DFT results

Compound; Space group; Case; Method; Remark; Result; lab value
Ti₄Mo₃(0001) surface; R3̄m; 12.8 Å film; WC; -; work function 3.6 eV; -
enargite-type copper selenophosphate; -; scandium replacing copper (site 1 of 2), 1 in 12; PBEsol; -; "calculated widest gap near the Fermi level 0.314 eV; calculated gap between filled and empty levels 0.314 eV"; undoped Cu3PSe4 (Pmn21): band gap 1.35 eV (optical band gap)
BaBiS2F; P4/nmm; (100) surface, 10.5 Å film; HISS+SOC; -; ionization energy 4.9 eV; -
Rh₃Zn; I4/mmm; neutral oxygen at an interstitial site, 32-atom cell; r2SCAN+D3(BJ)-ATM; -; density of states within about 0.4 eV of the Fermi level 0.825 states/eV per atom; -
MgHg₂Zn₂Se₅(100) surface; I4̄m2; 4.2 Å film; PBEsol+D3(BJ); doubtful: it includes the strain energy of another functional's geometry; surface energy 0.5 J/m2; -
Ta3Mo2; I4/mmm; (110) surface, 6.8 Å film; PBEsol; -; density of states within about 0.2 eV of the Fermi level 0.920 states/eV per atom; -
MgMnGe; -; (100) surface slab, about 8 Å thick, with Ga for the outermost Mg; PBEsol; -; "mean distance to the nearest neighbour 2.528 Å; height between the outermost atoms 6.108 Å; distance from a replaced site to the nearest atom of the rest of the film 2.702 Å"; -
La₂PdZn; P2₁/m; gallium replacing zinc, 1 in 8; r2SCAN; -; density of states within about 0.4 eV of the Fermi level 0.912 states/eV per atom; -
Hf₄AlP(100) surface; I422; 16.3 Å film; MS1; -; work function 3.1 eV; -
potassium tantalate(010) surface; C2/c; 10.6 Å film; HISS; -; electron affinity 2.1 eV; -
rock-salt YN; Fm-3m; Ce substituting for Y, 1 in 16; PBEsol; -; "lattice constant a 4.862 Å; mean distance from the doped site to its 6 nearest neighbours 2.411 Å; change in volume per atom 0.349 %"; -
U₃WN₈; Pm3̄m; -; HSE06; -; calculated band gap 1.3 eV; -
Mg₄Pt₂PdAg(112̄0) surface; R3̄m; 11.2 Å film; PBEsol; -; surface energy 1.2 J/m2; -
germanium monoxide; Pmn2₁; -; r2SCAN+rVV10; -; "lattice constant a 2.962 Å; lattice constant b 4.491 Å; lattice constant c 4.608 Å; density 4.801 g/cm³; mean distance to the nearest neighbour 1.921 Å; mean spacing of the layers 4.491 Å"; -
Ca6Si2SO; C2/m; -; HSEsol; -; hole mass (harmonic mean over directions) 0.241 m_e; -
Sc₂As; P4/nmm; -; PBEsol; without LO-TO splitting; top optical phonon 299 cm-1; -